Computed values

r2SCAN+U predicts that F₄MgV (space group I4₁md, No. 109) has a volume of 12 Å³/atom.
r2SCAN+rVV10 predicts that AgCl₆CsSi (space group P2₁, No. 4) has a volume of 28 Å³/atom.
r²SCAN gives BiO2 (space group C2/c) a volume of 14 Å³/atom. In experiments on it, the volume is 13.98 Å³/atom (diffraction).
r2SCAN+rVV10 predicts that AgBiTe2 (space group R-3m) has a volume of 29 Å³/atom. When AgBiTe2 (P-3m1) is measured, the volume is 29.89 Å³/atom (diffraction).
r²SCAN gives GaAlP2 (space group P-4m2) a volume of 20 Å³/atom.
r2SCAN+rVV10 predicts that CsNbO₃ (space group P4mm, No. 99) has a volume of 18 Å³/atom. Measurements on CsNbO3 (P21/c) find a volume of 18.67 Å³/atom (diffraction).
r²SCAN gives GeNi₅Zn₂ (space group Pmm2, No. 25) a volume of 11 Å³/atom.
r²SCAN predicts that Bi2O2(SeO3) (space group Cmc21) has a volume of 15 Å³/atom. When Bi2O2(SeO3) (Aem2) is measured, the volume is 15.91 Å³/atom (293 K, diffraction).